DFT (PBEsol) run on orthorhombic TiRh2CuAl8 (Cmmm, orthorhombic) (remark: doubtful: it includes the strain energy of another functional's geometry) finished: E_form = -0.34 eV atom⁻¹
MACE-MPA-0 (machine-learned potential) run on ZrSiC2 (P3m1) finished: E_form = 0.02 eV atom⁻¹
DFT (PBEsol) run on hexagonal NiPt (P-6m2, hexagonal) finished: density of electronic states g(E) within roughly 0.2 eV on either side of the Fermi level = 1.721 states/eV per atom, spin polarization near the Fermi level = -73.88 %, maximum atom-resolved spin moment = 0.777 μB, direction-averaged ωp = 6.233 eV, in-plane Drude plasma frequency = 6.755 eV, ωp ∥ c = 5.030 eV; vs experiment: Ni0.5Pt0.5 (alloy, Fm-3m): ordered moment 0.28 μB (for Ni, magnetic diffuse neutron scattering)
DFT-LDA run on trigonal Sn3Si2C3 (P3m1, trigonal) finished: average volume per atom = 15.9 Å³ per atom
MACE-MPA-0 (machine-learned potential) run on cubic TaRu3 (Pm-3m, cubic) finished: average volume per atom = 15.0 Å³ per atom
r2SCAN+rVV10 run on hexagonal TaW2N3 (P-6m2, hexagonal) finished: calculated band gap Eg = 0.00 eV
PET-MAD-S 1.6 (machine-learned potential) run on monoclinic ZrHfGe2Si2 (C2, monoclinic) finished: average volume per atom = 17.2 Å³ per atom
GW (G0W0@PBEsol) run on TiSiO4 (F-43m) finished: calculated minimum direct band gap = 7.263 eV
DFT (r2SCAN) run on KNa2AgO2 (I4mm) (remark: without LO-TO splitting) finished: highest phonon wavenumber at q = 0 (without LO–TO splitting) = 535 cm-1
revTPSS run on oP10-chromium tetraboride finished: average volume per atom = 7.2 Å³ per atom; vs experiment: CrB4 (Immm): volume 7.45 Å³/atom (diffraction)
rev-vdW-DF2 run on TaSi3C3Sn (R3m) finished: E_form = 0.08 eV atom⁻¹
PET-OMat-S (machine-learned potential) run on GaTe, sheet, +1.5% biaxial strain in its plane (remark: without LO-TO splitting) finished: highest phonon wavenumber at q = 0 (without LO–TO splitting) = 263 cm-1